DFT results

InGa5BP7 [R3m, no. 160], on the lattice of InGa5BAs7 / r²SCAN / lowest zone-center optical phonon frequency (negative if imaginary): 42.68 cm⁻¹
ordered Sn1.5Si1.5N4 [R-3m, no. 166] / HSE06 / lowest zone-center optical phonon frequency (negative if imaginary): 172.6 cm⁻¹
W6PtAg [Pm-3] / PET-OMAD-S (machine-learned potential) / bulk modulus B: 286 GPa
ordered ZrS0.5SeTe0.5 [P3m1, no. 156], on the lattice of Ge2SSe2Te / r2SCAN+rVV10 / DOS within ~0.2 eV of E_F: 0.244 states/eV per atom
Y2Se2Te [Immm] / LDA / average volume per atom: 29.8 A^3/atom
Sr2Au [Fm-3m, no. 225] / LDA / ΔH_f: -0.51 eV per atom
CsCdTlCl6 [P312] / r²SCAN / average volume per atom: 34.9 A^3/atom
InGaSeTe [P3m1] / MACE-MPA-0+D3(BJ) (machine-learned potential) / G_VRH: 13.89 GPa / E_VRH: 35.70 GPa / stiffness matrix element C11: 61.44 GPa / stiffness matrix element C12: 21.02 GPa / stiffness matrix element C13: 12.31 GPa / stiffness matrix element C33: 41.67 GPa
AuGa4AlSb6 [P3m1, no. 156] / r2SCAN+D3(BJ)+SOC / ΔH_f: -0.13 eV per atom
Sc2GeS4 [R-3m, no. 166] / HSE06+D3(BJ) (remark: without LO-TO splitting) / highest Γ-point phonon frequency: 400 cm⁻¹
BaSrFeTaO6 [F-43m, no. 216] / PBE0 (remark: not the ground state) / computed band-gap energy: 3.58 eV
Ta4Cr3 [P6/mmm, no. 191], +3.6% uniaxial strain along [0001] / r²SCAN / lowest zone-center optical phonon frequency (negative if imaginary): 101.8 cm⁻¹
Rb2TlI3 [Immm, no. 71], -0.75% biaxial strain in the (001) plane / LDA / strain energy E_s: 0.394 meV atom⁻¹ / direction-averaged in-plane stress σ_ip (positive for tension): -0.206 GPa
ordered GaP0.8As0.2 [I-4, no. 82] / r²SCAN (remark: doubtful) / electron band mass: 0.31 mₑ
SrPtGa2 [R-3m] / HISS / average volume per atom: 22.4 A^3/atom
YScAlN3 [P3m1, no. 156], +1.6% uniaxial strain along [1-100], other dimensions held / PBEsol / strain energy E_s: 3.066 meV atom⁻¹ / σ (uniaxial, tension positive): 5.673 GPa
RbLi2VO4 [I-42m, no. 121] / PET-MAD-S 1.6 (machine-learned potential) / lowest zone-center optical phonon frequency (negative if imaginary): 96.64 cm⁻¹
Ag2SnSb [R-3m, no. 166] / LDA (remark: doubtful: it includes the strain energy of another functional's geometry) / ΔH_f: 0.18 eV per atom
B1 NaF, -3% biaxial strain in the (111) plane / PET-OMat-S+D3(BJ) (machine-learned potential) / average volume per atom: 11.9 A^3/atom; vs measured: unstrained NaF (Fm-3m): volume = 12.44 Å³/atom (303 K, diffraction)
ScIn2S4Br [C2/m, no. 12], on the lattice of ScBi2S4Br / PET-MAD-S 1.6 (machine-learned potential) / lowest zone-center optical phonon frequency (negative if imaginary): -112.1 cm⁻¹
AgCuHfSe3 [Cmcm, no. 63] / HSE06 / computed band-gap energy: 0.97 eV
MgTa3C [Pm-3m, no. 221] / r²SCAN / DOS within ~0.2 eV of E_F: 0.977 states/eV per atom / orientationally averaged unscreened plasma frequency: 3.469 eV / directionally averaged resistivity–mean free path product: 11.29 10⁻¹⁶ Ω m²
Sn5PbTe6 [P-31m, no. 162] / PET-OMat-S (machine-learned potential) / ΔH_f: -0.28 eV per atom
C2HgN2S2 [C2/m, no. 12], at 0.5 GPa / HSE06+D3 / computed lowest direct bandgap: 3.575 eV
NaBrF2 [P63/mmc, no. 194] / PBEsol / lowest zone-center optical phonon frequency (negative if imaginary): -32.53 cm⁻¹ / ⟨ε_∞⟩: 2.439 / direction-averaged n(0): 1.562
BaAl2PbO6 [R-3] / r2SCAN+rVV10 / directionally averaged hole effective mass (harmonic mean): 1.571 mₑ
Cu2Al2SeS3 [C2] / HSE06 / computed band-gap energy: 2.86 eV
Hg3SSeTe [Imm2, no. 44] / MVS / electron band mass: 0.06 mₑ
MgPtPdSn [F-43m, no. 216] / PBEsol / average volume per atom: 16.5 A^3/atom
Cs2OsO2Cl4 [C2/m, no. 12] / HSE06 / computed band-gap energy: 3.43 eV
Li2AcBSe2S2 [Fmm2] / PBEsol / ε_s: 11.9
15R-ZnS, +0.8% biaxial strain in the (0001) plane / r2SCANh / computed lowest direct bandgap: 3.404 eV; vs measured: unstrained ZnS (sphalerite, F-43m): band gap = 3.6 eV